crystal	space group	method	formation energy [eV atom⁻¹]	experiment
LaPt2 intermetallic	Cmmm, no. 65	r²SCAN	-1.1	-
K3OCl	Pnma	r²SCAN	-1.6	-
CaV4O9 (calcium vanadium oxide)	P4/n, no. 85	r²SCAN+U+rVV10	-2.6	-
NbMn2	P63/mmc	r²SCAN	-0.1	formation enthalpy = -45.2 kJ/mol (at 298 K, by drop calorimetry)
ZnAg2SiTe4	I-4, no. 82	r²SCAN+rVV10	-0.2	-
NiGeO3	R-3	r²SCAN+U+rVV10	-1.7	-
Pt3In2 intermetallic	P6_3/mmc, no. 194	r²SCAN	-0.6	-
β-zinc pyrovanadate	C2/m, no. 12	r²SCAN	-2.2	-
FeNiSi (iron nickel silicide)	Pnma, no. 62	r²SCAN	-0.3	-
MgGeAs2 (magnesium germanium arsenide)	I-42d, no. 122	r²SCAN	-0.4	-
AlVO3 (aluminum vanadium oxide)	R3c, no. 161	r²SCAN+U	-2.9	-
Tl4SeI2	Cmce, no. 64	r²SCAN+rVV10	-0.5	-
B19 PtMo	-	r²SCAN	-0.3	-
PtZnSeO6	P-31c, no. 163	r²SCAN+rVV10	-0.9	-
LaRhTe (lanthanum rhodium telluride)	F-43m, no. 216	r²SCANh	-1.4	-
Al2Li2SiO6	C222, no. 21	r²SCAN	-3.0	-
monoclinic ferric arsenate	-	r²SCAN	-1.5	formation enthalpy = -899 kJ/mol, or -1.553 eV/atom (298.15 K, calorimetry)
FeTaO4	I41md	r²SCAN+U	-2.6	-
MoCr3La2Sr2O12	C2/m, no. 12	r²SCAN	-3.0	-
Pb2SeS	R-3m, no. 166	r²SCAN+rVV10	-0.7	-
PbB2Se4	I422, no. 97	HSE06+D3	-0.3	-
BeMgSi2P4	I-4, no. 82	r²SCAN+rVV10	-0.4	-
Ag2BeSnTe4 (silver beryllium tin telluride)	I-42m, no. 121	HSEsol	-0.2	-
Au2TiAl	Pmmn	r²SCAN	-0.5	-